Calculations on TaWCo6 in P-6m2 with EAM (force field) (remark: without LO-TO splitting) yield a highest-frequency Γ mode without LO–TO splitting of 299 cm-1. Calculations on Li2SiO3 in Cmc21, orthorhombic (-3.6% biaxial strain in the (001) plane, other dimensions held) with GGA-PBEsol yield a hole effective mass (harmonic mean over directions) of 2.549 m₀ and a mean in-plane stress (negative in compression) of -8.294 GPa. Calculations on InGaNAs in P3m1, trigonal (+3% uniaxial strain along [0001]) with GGA-PBEsol yield an average Poisson strain of -0.631 %. With GGA-PBE, we obtain for ZrSi2CGe2 in P3m1, trigonal a crystallographic density Dx of 5.011 g/cm³, an average nearest-neighbour interatomic distance of 2.227 Å, a cell parameter a of 3.181 Å, a cell parameter along the c axis of 11.53 Å and a mean bond length between the Zr site and its 4 nearest neighbours of 2.834 Å. Calculations on rock-salt TiN with DFT-LDA yield an atomic volume of 9.2 Å³ per atom. In the lab, it shows a volume of 9.51 Å³/atom (diffraction). Calculations on Pb2ZrTiO6 in P4/mmm, tetragonal with GGA-PBE (remark: doubtful) yield a hole effective mass (harmonic mean over directions) of 0.459 m₀. With PBE+D3(BJ), we obtain for Tl2Al2SSe3 in P3m1, trigonal (-1.6% uniaxial strain along [1-100]) an average electron effective mass of 0.11 m₀. With HSE06@PBE, we obtain for Sr3HfZr2O9 in P4/mmm a calculated energy band gap of 5.23 eV. With GFN1-xTB (tight binding), we obtain for In5AlP6 in P3m1 a lowest zone-center optical phonon frequency (negative if imaginary) of 30.33 cm-1. Calculations on CuGe4Se2Te3 in Cm, monoclinic with GGA-PBEsol yield a mean bond length between the Cu site and its 6 nearest neighbours of 2.779 Å. Calculations on SrSnO3 in I4/mcm, tetragonal (on the lattice of SrTiO3) with GGA-PBEsol yield a static dielectric constant κ of 15.1. In experiments on unstrained SrSnO3 (Pnma), the static permittivity is 12 (ceramic). Calculations on Sr2TiRuO6 in I4/m, tetragonal (+3% uniaxial strain along [001]) with r²SCAN yield a density of states within about 0.2 eV of the Fermi energy of 0.220 states/eV per atom, a spin polarisation in the vicinity of the Fermi level of -100 %, a largest atomic spin magnetic moment of 1.465 μB, a strain energy of 7.735 meV atom⁻¹ and a tension-positive uniaxial stress of 6.917 GPa. With SevenNet-0+D3(BJ) (machine-learned potential), we obtain for In2GaAlN4 in P3m1, trigonal (at 6 GPa) an atomic volume of 12.9 Å³ per atom. With r2SCAN+rVV10, we obtain for Mo4SSe3Te4 in P3m1, trigonal (+1.6% biaxial strain in the (0001) plane) (remark: doubtful: the gap is so narrow that the bands may be crossed or inverted) a calculated minimum direct band gap of 0.850 eV. Calculations on NiAs-type VS in P63/mmc, hexagonal with LDA (VWN) yield a density of states within about 0.2 eV of the Fermi energy of 0.717 states/eV per atom and a Fermi-surface average of vF of 3.764 10⁵ m/s. Calculations on ZnTe in P6422 (+0.75% biaxial strain in the (0001) plane) with HSE06@PBE yield a calculated energy band gap of 1.13 eV. Experimentally, unstrained ZnTe (phase not stated) has a band gap of 2.25 eV (direct, mainly room-temperature values). Calculations on Ga3AlN2As2 in Cm, monoclinic with GGA-PBE yield a density of states within about 0.2 eV of the Fermi energy of 0.149 states/eV per atom. With GGA-PBE, we obtain for Zr10Al3Sb3 in P-62m, hexagonal (-2.4% biaxial strain in the (0001) plane) a density of states within about 0.4 eV of the Fermi energy of 0.664 states/eV per atom, a strain energy of 22.55 meV atom⁻¹ and a mean in-plane stress (negative in compression) of -7.204 GPa. Calculations on tetragonal perovskite SrNbO3 in I4/mcm, tetragonal (on the lattice of SrRuO3) with GGA-PBE yield an average nearest-neighbour interatomic distance of 2.117 Å and a mean bond length between the Nb site and its 6 nearest neighbours of 1.999 Å. With WC, we obtain for HfTiVN3 in P3m1 (on the lattice of HfTiNbN3) a density of states within about 0.2 eV of the Fermi energy of 0.529 states/eV per atom. Calculations on Rh3Cu3Al2 in R-3m, rhombohedral with GGA-PBE yield a cell parameter a of 4.256 Å, a cell parameter along the c axis of 20.87 Å, a crystallographic density Dx of 8.419 g/cm³ and an average nearest-neighbour interatomic distance of 2.531 Å. Calculations on In4Se3S in P3m1, trigonal (+2.4% biaxial strain in the (0001) plane) with PET-OMat-S+D3(BJ) (machine-learned potential) yield a strain energy of 7.631 meV atom⁻¹ and a mean in-plane stress (negative in compression) of 1.743 GPa. With GGA-PBEsol, we obtain for TiTaRu2 in P4/mmm, tetragonal a lowest zone-center optical phonon frequency (negative if imaginary) of 130.4 cm-1. With GGA-PBE, we obtain for Bi2RuFeO6 in R3, rhombohedral (-3% uniaxial strain along [0001]) a density of states within about 0.2 eV of the Fermi energy of 0.647 states/eV per atom, a spin polarisation in the vicinity of the Fermi level of 36.66 %, a largest atomic spin magnetic moment of 3.494 μB, a strain energy of 2.544 meV atom⁻¹ and a tension-positive uniaxial stress of -1.855 GPa. Calculations on AuAl in Pnma, orthorhombic with PET-MAD-S 1.6 (machine-learned potential) yield an atomic volume of 17.4 Å³ per atom. With GGA-PBE, we obtain for Y2ScInN4 in R-3m, rhombohedral a static dielectric constant κ of 58.7. With GW (G0W0 from LDA), we obtain for ZrO2 in P42/nmc (+2.25% shear strain between [110] and [001]) a calculated energy band gap of 5.76 eV. Experiment gives unstrained ZrO2 (tetragonal, P42/nmc) a band gap of 5.8 eV. Calculations on MnAlO3 in P-1 (-2.4% biaxial strain in the (001) plane) with GGA-PBE yield a largest Mn–ligand distance in the first coordination shell of 2.148 Å and a lattice strain Δd/d0 of the (001) planes of 1.728 %. With HSE, we obtain for WMoSTe3 in P3m1, trigonal a calculated energy band gap of 0.67 eV. With GGA-PBE, we obtain for Cd8SSe7 in Pm (+3% shear strain between [100] and [010]) a hole effective mass (harmonic mean over directions) of 0.221 m₀. Calculations on Ir4SiGe in P-6m2 with GGA-PBEsol yield a heat of formation of -0.18 eV/atom. Calculations on AlB3N4 in C2/m, monoclinic with optB88-vdW yield a calculated minimum direct band gap of 2.831 eV.